Simulation summary

Task: estimate the WC result for CdZn5S6 (R3) (+3% uniaxial strain along [11-20]).
Answer: hole conductivity effective mass (directional harmonic mean) 0.434 m_0

Q: What does r2SCAN give for ZrPt3Ge4 (Pm)?
A: The mean atomic volume is 17.7 Å^3/atom.

Q: What does PBEsol give for Mg2PtO4 (Cmmm) (remark: without LO-TO splitting)?
A: The highest phonon wavenumber at q = 0 (without LO–TO splitting) is 589 cm-1.

Task: estimate the MS0 result for PbSrSbBr (R3m).
Answer: calculated lowest direct bandgap 1.284 eV

Task: estimate the r2SCAN result for ordered CdSe0.25Te0.25S0.5 (Amm2) (+1.6% biaxial strain in the (100) plane).
Answer: largest Se–ligand distance in the first coordination shell 2.689 Å and out-of-plane strain ε_⊥ for the (100) orientation -1.496 %

Task: estimate the PBEsol result for ordered Hf0.5Zr0.25Ti0.25O2 (P-42m) (+0.5% biaxial strain in the (001) plane).
Answer: lattice parameter along the a axis 5.051 Å, lattice constant c 5.018 Å, volumetric mass density 8.095 g/cc, mean nearest-neighbour (NN) spacing 1.994 Å, shortest Zr nearest-neighbour distance 2.091 Å and largest Zr–ligand distance in the first coordination shell 2.327 Å

Q: What does r2SCAN give for Fe2Rh5Pd (I4/mmm)?
A: The formation enthalpy is -0.07 eV per atom.

Q: What does HSE06+D3 give for C6H7NSe3 (P21/m)?
A: The mean atomic volume is 13.6 Å^3/atom.

Task: estimate the WC result for ordered Cs2.5K0.5P (P-6m2).
Answer: density of states within about 0.2 eV of the Fermi energy 0.261 states/eV per atom

Task: estimate the r2SCAN result for Ba2SnTiO6 (Fm-3m) (-4.5% uniaxial strain along [110], other dimensions held).
Answer: calculated band-gap energy 3.55 eV

Task: estimate the EV93 result for Cs2SnCl3Br (I4mm).
Answer: hole conductivity effective mass (directional harmonic mean) 0.253 m_0

Task: estimate the PBEsol result for Ba2PtCuSb2 (P-6m2) (remark: without LO-TO splitting).
Answer: highest phonon wavenumber at q = 0 (without LO–TO splitting) 189 cm-1

Q: What does PBEsol+DMFT give for Fe3PtPdNi7 (Pmmm) (+3.6% shear strain between [010] and [001])?
A: The largest long-lived d-shell local moment in the paramagnetic state is 2.690 μB and the maximum short-time (τ = 0) d-shell moment is 2.867 μB.

Q: What does PET-MAD-S 1.6 (machine-learned potential) give for Ca2ZrS2Se2 (I4/mmm) (at 2 GPa)?
A: The mean atomic volume is 25.1 Å^3/atom.

Task: estimate the MACE-MPA-0 (machine-learned potential) result for NbInF3 (Pm-3m).
Answer: mean atomic volume 16.1 Å^3/atom

Q: What does HSE12+SOC give for CsZn2I5 (C2)?
A: The calculated lowest direct bandgap is 4.170 eV, the hole conductivity effective mass (directional harmonic mean) is 0.888 m_0, the VRH shear modulus G is 3.14 GPa, the Young's modulus (Voigt–Reuss–Hill average) is 8.00 GPa, the Poisson's ratio ν_H in the Hill approximation is 0.274 and the longitudinal wave velocity of the polycrystalline aggregate is 1.555 km/s.

Task: estimate the PBEsol+U result for Mg2CdZn2Se5 (I-4m2).
Answer: calculated lowest direct bandgap 1.522 eV

Task: estimate the PBEsol result for MnTe (I-4m2).
Answer: mean atomic volume 28.9 Å^3/atom
When MnTe (P63/mmc) is measured, the volume is 25.70 Å³/atom (300 K, diffraction).

Q: What does MS-PBEl give for TiTa7 (P4/mmm)?
A: The calculated band-gap energy is 0.00 eV.

Task: estimate the PBEsol result for Mg2Hg3ZnS6 (P3m1).
Answer: volumetric mass density 5.362 g/cc, mean nearest-neighbour (NN) spacing 2.453 Å, lattice parameter along the a axis 4.049 Å, lattice constant c 19.81 Å and average of the 4 shortest interatomic distances from the Mg site 2.451 Å

Q: What does MS0 give for TaNb3Ni8Cu4 (Fmm2) (at 5 GPa)?
A: The density of states within about 0.4 eV of the Fermi energy is 0.542 states/eV per atom.

Q: What does MGGAC give for Ag3LaGa2O6 (C2/m) (+2% uniaxial strain along [100])?
A: The calculated lowest direct bandgap is 1.443 eV.

Task: estimate the HSE06 result for ST12 Ge (+1% biaxial strain in the (001) plane).
Answer: mean atomic volume 20.9 Å^3/atom
Experimentally, unstrained Ge (P43212) has a volume of 20.45 Å³/atom (diffraction).

Q: What does LDA give for cubic Cs2AgSbCl6?
A: The calculated band-gap energy is 1.06 eV.